Simulation summary

| compound | symmetry | system | theory | remark | result | expt. |
|---|---|---|---|---|---|---|
| BGaN2 | P-4m2 | - | DFT-PBEsol | - | E_form -0.7 eV/atom | - |
| AsB4P3 | I-42m | uniaxially strained by -1% along [001] | DFT-PBEsol | doubtful | εs 10 | - |
| MoNb4Re | Cmmm | pressure: 4.5 GPa | DFT (r2SCAN) | - | largest Mo–ligand distance in the first coordination shell 2.754 angstrom; ΔV/V -1.939 % | - |
| NaZrPO5 | C2/c | +3.6% biaxial strain in the (001) plane | GAM | - | atomic volume 14 Å^3/atom | - |
| Ag3AuBa3In2 | Cm | (100) in-plane biaxial strain of +1% | DFT (r2SCAN) | - | calculated VBM–CBM gap 0.0 eV | - |
| Y3SbO6 | R-3 | - | MACE-MPA-0 (machine-learned potential) | without LO-TO splitting | highest Γ-point phonon frequency 504 cm-1 | - |
| ScNiZnAl | F-43m | - | HSE12 | - | lowest q = 0 optical phonon frequency ν_opt (minus sign if imaginary) 104.0 cm-1 | - |
| ordered ZnSe0.2Te0.8 | Cm | uniaxially strained by +3% along [001] | DFT (r2SCAN) | - | electron effective mass m* 0.11 m_0 | - |
| NNbTa | Cm | (001) in-plane biaxial strain of +1.5% | DFT (r2SCAN) | - | cell length a 5.379 angstrom; lattice parameter b 9.319 angstrom; cell parameter along the c axis 4.897 angstrom; ρ_calc 11.69 g/cm3; mean nearest-neighbour (NN) spacing 2.164 angstrom; shortest Ta nearest-neighbour distance 2.151 angstrom | - |
| CdPb3Se4 | P4/mmm | - | DFT-PBEsol | - | elastic stiffness constant C44 16.19 GPa; Poisson's ratio νH in the Hill approximation 0.281; speed of sound (longitudinal, polycrystalline) 3.382 km s⁻¹; polycrystalline transverse sound velocity 1.865 km s⁻¹; ΘD (elastic) 206.1 K | - |
| S5TaTeZr2 | Cm | (001) in-plane biaxial strain of +1% | rVV10 | - | atomic volume 24 Å^3/atom | - |
| NiSe2 | P63mc | - | HISS | - | calculated VBM–CBM gap 0.0 eV | - |
| Se8Sn3Zr | P-3m1 | [11-20]–[0001] shear strain: +1.12% | PBEsol0 | - | calculated lowest direct bandgap 1.607 eV | - |
| Lu2O7TaY | Cmcm | - | MACE-MPA-0 (machine-learned potential) | - | E_form -3.6 eV/atom | - |
| SnGe3Si6 | Imm2 | - | DFT (r2SCAN) | - | E_form 0.1 eV/atom | - |
| cubic perovskite O3PbZr | - | - | PET-OMAD-S (machine-learned potential) | - | atomic volume 14 Å^3/atom | O3PbZr (Pbam): volume 14.27 Å³/atom (100 K, diffraction) |
| InMnOSe | P4/nmm | - | r2SCAN+rVV10 | - | net magnetization 1.0 Bohr magnetons per atom | - |
| Ag6AlGa3 | Cm | - | TM | doubtful | average DOS within approximately ±0.2 eV of the Fermi level 0.333 states/eV per atom | - |
| Al5As2N3 | C2 | - | hybrid DFT (HSE06) | - | electron effective mass m* 0.29 m_0 | - |
| K2NaO9Ta3 | P-3m1 | (0001) in-plane biaxial strain of -2.4% | hybrid DFT (HSE06) | - | out-of-plane strain ε⊥ for the (0001) orientation 2.108 % | - |
| CdMg2Te4Zn | Cm | uniaxially strained by -1% along [001] | hybrid DFT (HSE06) | - | calculated VBM–CBM gap 2.3 eV | - |
| GeHf2 | I4/mcm | uniaxially strained by +1% along [001] | r2SCAN+SOC | - | calculated VBM–CBM gap 0.0 eV | unstrained GeHf2 (I4/mcm): band gap 0 eV (metallic, no gap) |
| CdLi2S2Se2Si | Fmm2 | - | DFT (LDA) | doubtful | harmonic average of the effective mass of holes over crystal directions 0.950 m_0 | - |
| Cl5MoORb2 | I4mm | (110) in-plane biaxial strain of +1% | DFT (LDA) | - | maximum spin magnetic moment on a single atom 0.763 μ_B | - |